DFT results

Q: What does r2SCAN+U give for the (111) face of monoclinic NaCr₂W₂OF₁₁ (space group C2) (remark: may be polar)?
A: The surface energy σ is 0.81 J m-2.

Task: estimate the r2SCAN+U result for monoclinic Mo₃O₅ (space group P2₁/c).
Answer: mean atomic volume 11.8 Å^3/atom

Task: estimate the the RPA on formation and cohesion (on r2SCAN's orbitals) result for triclinic Y₂Zr₅O₁₃ (space group P1) (remark: from hcp Zr).
Answer: ΔEf^RPA -3.78 eV per atom

Task: estimate the r2SCAN+U result for tetragonal BeMnO₂ (space group P4₁2₁2).
Answer: calculated minimum direct energy gap 3.35 eV

Q: What does DFT-r2SCAN give for tetragonal BaSr₂Mn₄Hg₂As₄ (space group I4/mmm)?
A: The B0 is 45 GPa.

Q: What does DFT-r2SCAN give for hexagonal Y₃WN₅ (space group P6₃mc)?
A: The mean atomic volume is 15.5 Å^3/atom.

Q: What does a learned potential, on a structure that the potential relaxed and DFT didn't give for orthorhombic BiAlTe₃ (space group Pmm2)?
A: The equilibrium volume V0 from ML force field relaxation only (no DFT relaxation) is 33.64 Å^3/atom, the ΔEf with both energy and relaxation from an ML potential instead of DFT is -0.315 eV per atom and the ML-potential decomposition energy (negative if stable, structure relaxed by the potential and not by DFT) is 66 meV/atom.

Q: What does DFT-HSE06 give for GeRuO4 (space group I41md)?
A: The HSE06 mean altermagnetic band splitting is 0.112 eV.

Q: What does r2SCAN+U give for Fe2GaMoO6 (space group R3)?
A: The total magnetic moment per atom is 0.30 Bohr magnetons per atom.

Q: What does DFT-r2SCAN give for NiAs-type barium oxide (space group P6₃/mmc)?
A: The B0 is 75 GPa.
In the lab, BaO (Fm-3m) shows a bulk modulus of 75.4 GPa.

Q: What does r2SCAN+U+rVV10 give for rhombohedral ZnMn₂TeO₆ (space group R3)?
A: The density is 5.91 g/cm^3 and the energy relative to competing phases is 44 meV/atom.

Q: What does DFT-r2SCAN give for HfNbCu2 (space group Pm-3m)?
A: The density is 10.48 g/cm^3, the energy relative to competing phases is 183 meV/atom, the energy of cohesion is 5.10 eV per atom and the electronic density of states at the Fermi level N(EF) is 0.89 per eV per atom.

Task: estimate the DFT-PBEsol result for Pt2Al3Si (space group Pn-3m).
Answer: mean atomic volume 16.6 Å^3/atom

Q: What does DFT-r2SCAN give for the (112̄0) face of rhombohedral BaSrLaMnSiHF₄ (space group R3m)?
A: The surface energy σ is 0.73 J m-2.

Q: What does evGW0 give for K7P3 (space group P63/mmc)?
A: The calculated bandgap energy is 0.99 eV.

Q: What does G0W0 from r2SCAN give for tetragonal SrHgSb₂O₇ (space group P4₁22)?
A: The calculated difference between the direct and fundamental G0W0 band gaps without excitonic effects is 0.36 eV.

Task: estimate the r2SCAN+rVV10 result for chalcopyrite zinc silicon arsenide.
Answer: total magnetic moment per atom 0.00 Bohr magnetons per atom

Q: What does r2SCAN+rVV10 give for trigonal MgZnSnSb₂Te (space group P3m1)?
A: The shear elastic modulus is 19 GPa and the E is 50 GPa.

Q: What does DFT-HSE06 give for monoclinic HgMnS₂ (space group C2/m)?
A: The calculated bandgap energy is 1.47 eV.

Task: estimate the PBEsol+DMFT at 600 K result for HoCoB5O10 (space group P21/c) (remark: 4f levels left out).
Answer: magnetic-ion contribution to the states at the poorer edge of that gap 80 %

Task: estimate the r2SCAN+U result for triclinic Ni₂InGaO₅ (space group P1̄).
Answer: calculated minimum direct energy gap 2.06 eV

Q: What does DFT-PBEsol give for YFe (space group Pnma)?
A: The density is 6.07 g/cm^3, the energy relative to competing phases is 36 meV/atom and the electronic density of states at the Fermi level N(EF) is 0.89 per eV per atom.

Task: estimate the DFT-r2SCAN result for the (101̄2) face of hexagonal TiMoN₂ (space group P6₃/mmc).
Answer: surface energy σ 1.15 J m-2

Q: What does r2SCAN+rVV10 give for TiVMoSe5 (space group P21/m)?
A: The mean atomic volume is 20.2 Å^3/atom.

Q: What does DFT-r2SCAN give for rhombohedral ScBe₄C₂N (space group R3̄m)?
A: The density is 3.03 g/cm^3, the energy relative to competing phases is 210 meV/atom and the energy of cohesion is 5.46 eV per atom.

Task: estimate the DFT-r2SCAN result for rhombohedral Ca₄O₃ (space group R3̄m).
Answer: density 2.94 g/cm^3, energy relative to competing phases 88 meV/atom, energy of cohesion 5.08 eV per atom and electronic density of states at the Fermi level N(EF) 0.18 per eV per atom

Q: What does DFT-r2SCAN give for monoclinic CaGdTiNbO₆ (space group Cc)?
A: The largest site-resolved magnetic moment is 6.80 Bohr magnetons, the magnetization is 0.49 T, the absolute value of the spin polarization at EF is 99 % and the energy gain of the FM state over the most stable alternative spin configuration is -29 meV per magnetic atom.

Task: estimate the DFT-r2SCAN result for kotoite (magnesium orthoborate).
Answer: total magnetic moment per atom 0.00 Bohr magnetons per atom

Q: What does DFT-r2SCAN give for trigonal Sc₂Fe₃Sn (space group P3̄m1)?
A: The calculated bandgap energy is 0.00 eV.

Task: estimate the DFT-r2SCAN result for monoclinic InGaO (space group P2₁/c).
Answer: E_form -1.17 eV per atom

Q: What does r2SCAN+U+rVV10 give for triclinic CrVF₈ (space group P1̄)?
A: The E_form is -2.88 eV per atom.

Q: What does r2SCAN+rVV10 give for monoclinic Ru₂AgP₃ (space group Pm)?
A: The mean atomic volume is 14.7 Å^3/atom.